Within DFT (r2SCAN), a Cs2AgI(1 1 0) slab in Fm-3m is found to have an E_vac − E_VBM of 3.65 eV.
Within r2SCAN+rVV10, Ti2Nb7WSe16 in P-6m2 is found to have a volume per atom of 20.6 Å^3/atom.
CoTa2S6 in Pm was studied in r2SCAN+rVV10, where its total magnetic moment per atom equals 0.00 μB per atom.
Within PET-MAD, harmonic, on a structure that the potential relaxed and DFT didn't, Ir4B in P21/m is found to have a lowest Γ-point optical phonon frequency from a machine-learned potential (negative if imaginary) of 6 cm-1, a highest zone-centre mode wavenumber from an ML force field neglecting LO/TO splitting of 727 cm-1, a lowest cell-doubling zone-boundary phonon frequency (MLIP, imaginary modes shown as negative) of 2 cm-1, a largest imaginary phonon frequency from a machine-learning potential (given as negative, 0 if none) of 0 cm-1, a highest phonon frequency from a machine-learned interatomic potential of 727 cm-1 and a MLIP-predicted mean phonon wavenumber of 225 cm-1.
Within r2SCAN+U, GaV2O4 in I41/amd is found to have a mass per unit volume of 5.32 g/cm^3 and an energy above the lowest-energy combination of other phases of -45 meV/atom.
Within DFT (r2SCAN), Zr15N16 in Im-3m is found to have a total magnetic moment per atom of 0.00 μB per atom.
The (111) surface of Ca4Y2Mn3Al9 in C2/m was studied in DFT (r2SCAN), where its E_surf equals 1.16 J m-2.
Pt2Ga2Te5 in Pm was studied in r2SCAN+rVV10, where its formation enthalpy equals -0.30 eV per atom.
Within DFT (r2SCAN), ScZn2Ga in P3m1 is found to have a mass per unit volume of 6.05 g/cm^3, an energy above the lowest-energy combination of other phases of 32 meV/atom, an atomisation energy per atom of 2.89 eV per atom and a D(E_F) of 0.22 per eV per atom.
Within hybrid DFT (HSE06), MnFeF5 in P21/c is found to have a volume per atom of 13.3 Å^3/atom.
Within revTPSS, TcSi in P213 is found to have a volume per atom of 13.2 Å^3/atom.
In experiments on InVO4 (Cmcm), the volume is 13.53 Å³/atom (diffraction). Within DFT (r2SCAN), InVO4 in P-1 is found to have a volume per atom of 11.2 Å^3/atom.
Zr2Zn2Sn in P4/m was studied in DFT (r2SCAN), where its total magnetic moment per atom equals 0.00 μB per atom.
Within r2SCAN+rVV10, Mn5TeCl9 in P21/c is found to have a bulk modulus B_0 of 41 GPa.
Within DFT (r2SCAN), SrTiCu in I4/mmm is found to have a volume per atom of 28.2 Å^3/atom.
Within r2SCAN+U, Cu5O4 in P2/m is found to have a total magnetic moment per atom of 0.00 μB per atom.